DFT results

orthorhombic CsPbBr3 [Pnma], -1.6% uniaxial strain along [010] by SOGGA11-X -> calculated band gap 5.37 eV
PuNi5 [P6/mmm, hexagonal] by r2SCAN+SOC -> calculated band gap 0.00 eV
Zr2TiGe6 [C222, orthorhombic] by HSE06 -> calculated band gap 0.00 eV
chalcopyrite AgAlS2 [I-42d] by PBEsol -> calculated band gap 1.82 eV; vs experiment: band gap = 3.19 eV (single crystal, 300 K, thermoreflectance)
ordered AlP0.125As0.625Sb0.25 [R3m, rhombohedral], +1% biaxial strain in the (11-20) plane, other dimensions held by HSE06 -> calculated band gap 1.12 eV
ReMoSe4 [Cmmm] by r2SCAN+rVV10 -> calculated band gap 0.00 eV
ordered Fe2Si1.5Ge1.5 [C222, orthorhombic], +1.5% uniaxial strain along [001] by TASK -> calculated band gap 0.41 eV
Li8Se3SO16 [P2, monoclinic] by DSH -> calculated band gap 8.68 eV